Simulation summary

When T-phase FeBiO3 (ε_biax = -1.6% in the (001) plane) is calculated with rev-vdW-DF2, the largest on-site spin moment is 3.637 μ_B, the E(ε) − E(0) is 4.751 meV/atom and the mean biaxial stress (tension positive) is -3.546 GPa. In the lab, FeBiO3 (R3c) shows an ordered moment of 3.9 μB (for Fe, give or take 0.2, including the spin that spreads onto neighbouring oxygen, at 5 K, by inelastic neutron scattering, on a single crystal).
When westerveldite (FeAs) is calculated with SCAN, the largest on-site spin moment is 1.639 μ_B. In experiments on it, the ordered moment is 0.5 μB (MnP type, for Fe, double-helical magnetic order).
We ran GGA-PBEsol on NiO in R-3m, no. 166 and found that its largest on-site spin moment is 1.264 μ_B. In the lab, it shows an ordered moment of 2 μB (rhombohedral, for Ni, neutron diffraction).
We ran SCAN on Sr3FeN3 in P63/m (on the lattice of Ba3FeN3) and found that its largest on-site spin moment is 1.914 μ_B.
When LaFe3Ni2Ga in P63/mmc is calculated with GGA-PBE, the largest on-site spin moment is 2.300 μ_B.
We ran HSE06 on NiLa2S4 in I4/mmm, no. 139 and found that its largest on-site spin moment is 0.625 μ_B.
When NaTiNi2F10 in Fdd2 is calculated with r²SCAN, the largest on-site spin moment is 1.410 μ_B.
When CrNaKF5 in Cmcm, no. 63 is calculated with PBE+U, the largest on-site spin moment is 2.890 μ_B.
We ran r²SCAN on Zn4Co2Cs2O7 in P4_2/mnm, no. 136 and found that its largest on-site spin moment is 2.560 μ_B.
When GaCrSr2O5 in Ima2, no. 46 is calculated with r²SCAN, the largest on-site spin moment is 2.810 μ_B.
When RuSnBa2O6 in P4/mmm, no. 123 is calculated with HSE06 (remark: doubtful), the largest on-site spin moment is 1.518 μ_B.
When PtCoF4 in Cmmm, no. 65 is calculated with GGA-PBE (remark: doubtful: the run may have ended in a false, metastable or unconverged electronic or spin state), the largest on-site spin moment is 2.499 μ_B.